First-principles data

r2SCAN+D3(BJ)-ATM gives C₇H₃ClN₂O₂ in No. 2 (remark: doubtful) a hole mass (harmonic mean over directions) of 3.464 m_e.

DFT-PBEsol predicts that AgAu₅In₄Sb₄ in No. 2 (biaxially strained by +1.5% in the (100) plane) has a volume of 23.7 Å³ per atom.

DFT-r2SCAN predicts that Pb₄SSe₂Te in No. 99 has a formation energy of -0.60 eV per atom.

MACE-MPA-0 (machine-learned potential) predicts that Hf₃In₃V₂ in No. 71 (remark: without LO-TO splitting) has a highest zone-center phonon frequency of 201 cm⁻¹.

DFT-r2SCAN predicts that BaGd₂Se₃ in No. 12 ((100) biaxial strain, ε_∥ = +1.6%, ε_⊥ = 0) has a net magnetic moment of 0.00 μB per atom.

Experiment gives unstrained Cl6Cs2Pt (Fm-3m) a volume of 29.35 Å³/atom (diffraction). WC gives vacancy-ordered double perovskite Cl₆Cs₂Pt (under uniaxial strain of -0.8% in the [110] direction) a volume of 28.7 Å³ per atom.

DFT-PBEsol predicts that Ag₂SeTe₂ in No. 12 has a formation energy of 0.03 eV per atom.

BEEF-vdW predicts that AlC₃HfTa₂ in No. 160 has a theoretical band gap of 0.00 eV.